DFT results

[HSE03] Y3MnAl3Si2 (P-62m) (remark: not the ground state): calculated bandgap = 0.0 eV
[hybrid DFT (HSE06)] MgSr2S3 (No. 164): calculated bandgap = 3.5 eV
[r2SCANh] AlGa4InAs6 (No. 143): calculated bandgap = 1.3 eV
[DFT (r2SCAN)] La2MgCa (No. 99): calculated bandgap = 0.0 eV
[hybrid DFT (HSE06)] Sr6Sb3O2 (I4/mmm): calculated bandgap = 0.0 eV
[hybrid DFT (HSE06)] layered antiperovskite Na4OI2 (100) surface, 11.6 Å film: calculated bandgap = 3.3 eV
[rev-vdW-DF2] InAl2Cu3Se6 (No. 5): calculated bandgap = 0.3 eV
[rev-vdW-DF2] PtMoSnSe6 (No. 8): calculated bandgap = 0.0 eV
[hybrid DFT (HSE06)] TiTaO4 (P2/c), (010) surface, 11.3 Å film: calculated bandgap = 1.8 eV
[HISS+SOC] RuTaSi (No. 11): calculated bandgap = 0.0 eV; vs measured: RuTaSi (Ima2): band gap = 0 eV (a metal, no gap)
[DD-r2SCANH] SnZrBa2O6 (No. 225): calculated bandgap = 6.8 eV; vs measured: BaZr0.5Sn0.5O3 (alloy, Pm-3m): band gap = 4.2 eV (UV-vis diffuse reflectance at room temperature)
[PBEsol+DMFT] Ni2Co5Fe2Si (No. 123): calculated bandgap = 0.0 eV
[GAM] MnCoCaGe2 (No. 119): calculated bandgap = 0.0 eV
[DFT (r2SCAN)] GeSiO4 (Pc), (010) surface, 7.1 Å film: calculated bandgap = 3.6 eV
[hybrid DFT (HSE06)] Ta2Cu3O8 (No. 2) (remark: not the ground state): calculated bandgap = 3.0 eV
[HSEsol] ordered In0.8Ga0.2P0.6As0.4 (100) surface (No. 44), 4.1 Å film: calculated bandgap = 2.3 eV
[HISS] AgPt2B (11-20) surface (No. 160), 9.1 Å film: calculated bandgap = 0.0 eV
[hybrid DFT (HSE06)] Ti3ZnAl (Cmcm), (001) surface, 7.8 Å film: calculated bandgap = 0.0 eV
[DFT (LDA)] AlGaBAs3 (100) surface (No. 44), 3.8 Å film: calculated bandgap = 1.2 eV
[DFT (r2SCAN)] BaSrHfS4 (I4mm): calculated bandgap = 1.1 eV
[hybrid DFT (HSE06)] MgO (magnesium monoxide): calculated bandgap = 6.6 eV; vs measured: band gap = 7.8 eV (rock-salt, approximate)
[DFT-PBEsol] V5Ni (Cmmm), (010) surface, 12.0 Å film: calculated bandgap = 0.0 eV
[HSEsol] Ga2Si2O7 (010) surface (No. 14), 14.1 Å film: calculated bandgap = 4.6 eV
[HSEsol] Ga2BaGe2 (010) surface (No. 63), 10.7 Å film: calculated bandgap = 0.0 eV
[HSE12s] CoRuSc2 (110) surface (No. 225), 11.0 Å film: calculated bandgap = 0.0 eV
[hybrid DFT (HSE06)] ZnCdMgTe3 (010) surface (No. 8), 6.7 Å film: calculated bandgap = 2.7 eV
[DFT (r2SCAN)] IrRuTaMg (110) surface (No. 216), 6.6 Å film: calculated bandgap = 0.0 eV
[hybrid DFT (HSE06)] SnCa4O5 (No. 79): calculated bandgap = 2.9 eV
[r2SCAN+D3(BJ)] ZrCu2Zn (Fm-3m), (110) surface, 10.8 Å film: calculated bandgap = 0.0 eV
[PBEsol+DMFT] Pt3CuNi4Co2 (No. 5): calculated bandgap = 0.0 eV
[HSEsol] Hg5Mn2 (No. 127): calculated bandgap = 0.0 eV
[hybrid DFT (HSE06)] Al3Mn4 (001) surface (No. 139), 10.4 Å film: calculated bandgap = 0.0 eV